Computed values

At the r2SCAN+rVV10 level, orthorhombic Rb$_2$PdS$_2$ (Immm, No. 71) shows a formation enthalpy of -1.07 eV per atom.

According to r2SCAN+rVV10, demicheleite-(I) (BiSI) (Pnma) has a theoretical bandgap energy of 2.07 eV. In experiments on it, the band gap is 1.5 eV (powder, room-temperature diffuse reflectance).

At the GGA-PBE level, MgCoSi2 (Cmcm) shows a ρ$_{calc}$ of 4.17 g/cm³, an energy above the convex hull of competing phases of 25 meV/atom, an atomisation energy per atom of 4.27 eV per atom and a D(E$_F$) of 0.36 per eV per atom.

According to PBEsol, harmonic, NaIrP2O7 (P-31c) has a lowest zone-centre optic phonon wavenumber calculated with PBEsol (negative when imaginary) of -61 cm^-1, a PBEsol maximum zone-center phonon frequency without the nonanalytic term of 1131 cm^-1, a minimum phonon wavenumber over wave vectors that double the unit cell (DFT-PBEsol, negative when imaginary) of -64 cm^-1, a GGA-PBEsol frequency of the leading phonon instability (negative, 0 if absent) of -64 cm^-1 and a maximum phonon frequency (PBEsol) of 1177 cm^-1.

At the r²SCAN level, LiIrPtAl (F-43m) shows a V/N of 12.9 Å³ per atom.

According to HSE, hexagonal Cs$_3$Li$_2$SnAs$_3$ (P-62m, No. 189) has a theoretical bandgap energy of 1.54 eV.

At the r²SCAN level, tetragonal Ag$_2$Hg$_9$Sb$_4$I$_8$ (P-4, No. 81) shows an energy above the convex hull of competing phases of 33 meV/atom.

At the r2SCAN+rVV10 level, rhombohedral Cs$_2$BiSe$_6$ (R-3, No. 148) shows an energy above the convex hull of competing phases of 60 meV/atom and a D(E$_F$) of 0.29 per eV per atom.

According to phonons alone in PBEsol, at 300 K, I1 Ir1 La2 (R-3m, No. 166) has an electron mean free path λ (300 K) of 11.6 nm.

According to r²SCAN, trigonal zinc hydroxide (P-3m1, No. 164) has a ρ$_{calc}$ of 4.08 g/cm³, an energy above the convex hull of competing phases of 28 meV/atom and an atomisation energy per atom of 3.62 eV per atom. When it is measured, the density is 4 g/cm³ (CdI2 type (C6), high-pressure form, powder, synthesised above 120 kbar at 400 C).

At the r²SCAN level, LiMgIrAl (F-43m) shows an electrical resistivity at 300 K of 6.0 μΩ·cm.

According to r²SCAN, tetragonal TiWB$_2$O$_8$ (I-4, No. 82) has a formation enthalpy of -2.42 eV per atom.

According to r²SCAN, rhombohedral TlCa$_6$Cl$_{13}$ (R-3, No. 148) has a V/N of 31.4 Å³ per atom.

At the r2SCAN+rVV10 level, orthorhombic potassium dichloroiodate (Pnma, No. 62) shows a pressure coefficient of the mean refractive index of 65.85 10⁻³ per GPa, a largest longitudinal-mode acousto-optic figure of merit of 189.35 10⁻¹⁵ s³/kg and a highest value of the Brillouin figure n⁷p²/(ρv) of 2723.6 10⁻⁹ m² s/kg.

At the r2SCAN, for the best-conducting or the mean polarisation level, hexagonal TaSeS (P6$_3$mc, No. 186) (wavelength: 633, thickness: 200) (remark: above a zero of ε1 at 1.69 eV that is too damped to count) shows a lowest plasmon resonance energy (max-conductivity or avg. polarization) of 21.43 eV.

At the PBE, for the best-conducting or the mean polarisation level, PdAuAl4 (P4/mmm) (wavelength: 633, thickness: 10) shows a lowest plasmon resonance energy (max-conductivity or avg. polarization) of 2.27 eV.